Task: estimate the PBEsol result for gallium(III) antimonide-I (remark: doubtful: differences from other cells or methods may come from unequal k-meshes, smearings or other settings).
Answer: bulk modulus B_0 51 GPa
Experiment gives GaSb (F-43m) a bulk modulus of 57 GPa.

Task: estimate the PBEsol result for CuPt-ordered InGaSb2 (R3m) (at 2 GPa) (remark: without LO-TO splitting).
Answer: highest Γ-point phonon frequency 217 1/cm

Q: What does MACE-MPA-0 (machine-learned potential) give for monoclinic IrNi₃Si₄ (Pm) (-2% isotropic strain within the (100) plane)?
A: The cell volume per atom is 12.5 Å3/atom.

Task: estimate the PBE result for orthorhombic HfNb₂Fe₂Al₆ (Pmmn).
Answer: maximum local spin moment 1.700 μB

Q: What does HSE06@PBE give for an atomically thin sheet of WMoSe₃Te (uniaxially strained in-plane by +1.5%, normal to a shortest lattice vector)?
A: The theoretical band gap is 1.76 eV.

Q: What does PBEsol give for rhombohedral Fe₂PBr (R-3m) (remark: doubtful)?
A: The density of states within about 0.2 eV of the Fermi energy is 0.561 states/eV per atom and the near-E_F spin polarization is -66.57 %.

Q: What does PET-OMat-S (machine-learned potential) give for LaCeNiO4 (I4mm) (+3% biaxial strain in the (001) plane, other dimensions held) (remark: doubtful: it relaxed to a cell whose proportions differ from the given one's by over 8%)?
A: The E_strained − E_unstrained is 20.14 meV per atom and the avg. in-plane stress (+ = tension) is 7.416 GPa.

Task: estimate the PET-OMat-S+D3(BJ) (machine-learned potential) result for trigonal W₂Mo₂Se₅Te₃ (P3m1).
Answer: cell volume per atom 21.5 Å3/atom

Q: What does PBEsol+U give for spinel cadmium dichromium tetraoxide (non-spin-polarized) (remark: doubtful: it includes the strain energy of another functional's geometry)?
A: The ΔE vs. ferromagnetic start is 3157 meV per Cr atom.

Q: What does LDA give for tetragonal TiNb₃Co₄ (P4/mmm) (+2% biaxial strain parallel to (001), zero out-of-plane strain)?
A: The net magnetization is 0.33 μB/atom.

Q: What does MACE-MPA-0 (machine-learned potential) give for monoclinic ordered Sn₀.₅Si₀.₅O₂ (C2) (+1% [010] uniaxial strain)?
A: The cell volume per atom is 18.7 Å3/atom.

Task: estimate the HSE06 result for trigonal Lu₂InGaO₆ (P-3m1).
Answer: theoretical lowest direct bandgap 2.788 eV

Task: estimate the r²SCAN result for NbMoO5 (Amm2).
Answer: net magnetization 0.13 μB/atom

Q: What does PBE+U give for tetragonal Eu₄SnSb₂ (I-42d)?
A: The maximum local spin moment is 6.750 μB.

Q: What does PBEsol give for SnZnO2 (P-6m2) (on the lattice of CuZnO2)?
A: The theoretical band gap is 0.00 eV.

Task: estimate the r²SCAN result for hexagonal HfN (hafnium(III) nitride) (P6₃mc) (remark: doubtful).
Answer: mean magnitude of the group velocity on the Fermi surface 4.290 10⁵ m/s

Task: estimate the PBEsol result for indium monoantimonide-IV (Cmcm) (-0.8% [001] uniaxial strain).
Answer: longest Sb bond length in the first coordination shell 3.599 angstrom and mean strain normal to the load axis 0.156 %

Q: What does PBEsol give for trigonal ZrTiVN₃ (P3m1) (-2% isotropic strain within the (11-20) plane)?
A: The unit cell dimension a is 3.005 angstrom, the c is 7.229 angstrom, the D_calc is 6.698 g cm⁻³, the average nearest-neighbor distance ⟨d_NN⟩ is 2.073 angstrom, the shortest bond length from Ti to its first coordination sphere is 2.058 angstrom and the longest Ti bond length in the first coordination shell is 2.132 angstrom.

Q: What does r²SCAN give for monoclinic HfZrGe₂O₈ (P2) (+0.5% isotropic strain within the (100) plane)?
A: The unit cell dimension a is 5.401 angstrom, the b lattice parameter is 5.474 angstrom, the c is 5.651 angstrom, the D_calc is 6.140 g cm⁻³, the average nearest-neighbor distance ⟨d_NN⟩ is 1.909 angstrom and the shortest bond length from Hf to its first coordination sphere is 2.034 angstrom.

Task: estimate the mBJ result for tetragonal ordered PbS₀.₈Te₀.₂ (I-4m2).
Answer: reciprocal of the direction-averaged inverse hole effective mass 0.691 mₑ

Q: What does PBE+D3(BJ) give for trigonal ordered ReS₀.₅Se₁.₅ (P3m1)?
A: The cell volume per atom is 18.4 Å3/atom.

Task: estimate the PBEsol result for trigonal Zn₃SeTe₂ (P-3m1) (constrained to the Sn₃SeTe₂ lattice).
Answer: density of states within about 0.2 eV of the Fermi energy 0.568 states/eV per atom

Q: What does PBEsol give for cubic Be₃Mn (Pm-3m) (remark: without LO-TO splitting)?
A: The highest Γ-point phonon frequency is 594 1/cm.

Q: What does PBE give for 4H-germanium (P6₃/mmc) (-1.2% isotropic strain within the (0001) plane)?
A: The frequency of the lowest Γ-point optical mode (negative values denote imaginary frequencies) is 47.21 1/cm.